With LDA, we obtain for NbTaGe4 in F222 a theoretical band gap of 0.00 eV.

Calculations on PtZnAl4 in I422 with GGA-PBE yield a theoretical band gap of 0.00 eV.

Calculations on AlInGa6N8 in P-42m (+1% (001) biaxial strain, out-of-plane dimension fixed) with HSE06@PBE yield a theoretical band gap of 2.65 eV.

Calculations on HfSi5N8 in R-3m with HSE06@PBE yield a theoretical band gap of 3.27 eV.

Experiment gives SiO2 (P42/mnm) an optical gap of 8.75 eV (single crystal, 290 K, optical absorption threshold). Calculations on stishovite (silicon dioxide) with HSE06@PBE yield a theoretical band gap of 7.64 eV.

Measurements on HfTiO4 (orthorhombic, Pbcn) find an optical gap of 3.42 eV (film, annealed, indirect allowed transition, XPS Hf:Ti 0.38:0.62, optical absorption). With r²SCAN, we obtain for hafnium titanate in I-4m2 (-2.4% (001) biaxial strain) a theoretical band gap of 2.96 eV.

Calculations on HfSnN2F2 in P-4m2 with HSE yield a theoretical band gap of 2.89 eV.

Measurements on Sb (amorphous) find a band gap of 0.1 eV. Calculations on face-centered cubic antimony with PBE+D3 yield a theoretical band gap of 0.00 eV.